WC run on MgZnSe2 in P3m1 finished: volume = 25 Å³/atom
MS-B86bl run on Al2 C1 Y6 in No. 225 finished: volume = 26 Å³/atom
HSE06 run on C2 Ge5 Pb1 Si6 in No. 160 finished: volume = 19 Å³/atom
GFN1-xTB (tight binding) run on MoRu7 in Cmm2 finished: volume = 15 Å³/atom
HSE06 run on cristobalite-type AlPO4 in No. 82, -2% (001) biaxial strain finished: volume = 15 Å³/atom; vs measured: unstrained AlPO4 (P3121): volume 12.89 Å³/atom (diffraction)
r²SCAN+rVV10 run on ordered HgS0.8Se0.2 in No. 139 finished: volume = 21 Å³/atom
r2SCAN run on Nb1 O4 Tl3 in No. 44 finished: volume = 21 Å³/atom
rSCAN run on YScIn2N4 in P-42m finished: volume = 16 Å³/atom
r2SCAN run on Co3 Mg1 Mn6 O16 in No. 156 (remark: not the ground state) finished: volume = 10 Å³/atom
PET-MAD-S 1.6 (machine-learned potential) run on Cs5H3F2 in C2/m finished: volume = 30 Å³/atom
BLYP run on As1 La1 Rh2 Si1 in No. 107 finished: volume = 20 Å³/atom
r2SCAN run on ScGe2 in Cmcm, +2.4% uniaxial strain along [001] finished: volume = 19 Å³/atom
PET-MAD-S 1.6+D3(BJ) (machine-learned potential) run on ordered Mg0.25Cd0.75Se in No. 25 finished: volume = 28 Å³/atom
MACE-MPA-0 (machine-learned potential) run on Hf2 N1 Ti1 in No. 194 finished: volume = 16 Å³/atom
PBEsol run on In1 N1 finished: volume = 15 Å³/atom; vs measured: volume 15.39 Å³/atom (diffraction)
r²SCAN+SOC run on Cu1 La1 Mg1 in No. 189 finished: volume = 25 Å³/atom
r²SCAN+SOC run on Pd2 Si1 in No. 129 finished: volume = 15 Å³/atom; vs measured: Pd2 Si1 (P-62m): volume 13.94 Å³/atom (diffraction)
SOGGA11 run on Nb2 Ti6 V1 Zn3 in No. 65 finished: volume = 17 Å³/atom
PBEsol run on Ca3 La4 Mg3 in No. 10 (remark: doubtful: the cells may differ in a second way, such as a distortion that only some of them made, so their differences needn't come from the stated change) finished: volume = 32 Å³/atom
PBEsol run on Al1 Cu3 S4 in No. 121, +2.25% axial strain in the [001] direction finished: volume = 18 Å³/atom
rev-vdW-DF2 run on BaOCl in C2/m finished: volume = 24 Å³/atom
PET-MAD-S 1.6 (machine-learned potential) run on Mo1 Ru2 Si1 in No. 123 finished: volume = 13 Å³/atom
PBEsol run on Ti1 V1 W1 in No. 156 finished: volume = 15 Å³/atom
PBE0 run on Cu2Al2SeSTe2 in C2 finished: volume = 24 Å³/atom
PBEsol run on As1 Zr2 in No. 129 finished: volume = 19 Å³/atom
r²SCAN+rVV10 run on In1 Te1 in No. 12 finished: volume = 36 Å³/atom; vs measured: In1 Te1 (Fm-3m): volume 29.22 Å³/atom (diffraction)
r2SCAN run on CoFeB2 in Amm2 finished: volume = 8 Å³/atom
LDA run on S1 Te1 W1 in No. 187 finished: volume = 20 Å³/atom
r²SCAN+D3(BJ) run on ordered GaSe0.5S0.5 in No. 160, +1% (0001) biaxial strain finished: volume = 23 Å³/atom
HSEsol+SOC run on Au2 Cu1 Ni1 Ti2 Zn2 in No. 115 finished: volume = 14 Å³/atom
HSEsol run on Zr2NbN in P63/mmc finished: volume = 16 Å³/atom
PET-OMAD-S (machine-learned potential) run on L12-ordered Au3Cu, -4.5% axial strain in the [111] direction finished: volume = 16 Å³/atom; vs measured: unstrained Au3Cu (Pm-3m): volume 17.07 Å³/atom (diffraction)